Benchmark for Na3FeS3 (P21/c)

Volume: calculated: r²SCAN 21.81 Å³/atom | measured: 22.30 Å³/atom (diffraction)